Calculated properties

1. MnZr$_7$O$_{16}$ in P1, No. 1: r2SCAN volume 11.6 A^3/atom
2. AgMg$_{15}$Si$_8$O$_{32}$ in C2/m, No. 12: r2SCAN0 volume 9.3 A^3/atom
3. Rb2HfSi3O9 in P63/m: r2SCAN+rVV10 volume 14.4 A^3/atom
4. orthorhombic Zr₃PbN in Cmcm, orthorhombic: r2SCAN volume 18.9 A^3/atom
5. Hg2ZnS3 in Cmc21: r2SCAN volume 23.6 A^3/atom
6. LaPd$_2$B$_2$C in I4/mmm, No. 139: r2SCAN volume 13.4 A^3/atom
7. strontium monoaluminate in Fd-3m, No. 227: HSE06 volume 11.5 A^3/atom [experiment: SrAl2O4 (P21): volume 13.71 Å³/atom (diffraction)]
8. strontium magnesium tungstate in C2/m, No. 12: r2SCAN volume 12.3 A^3/atom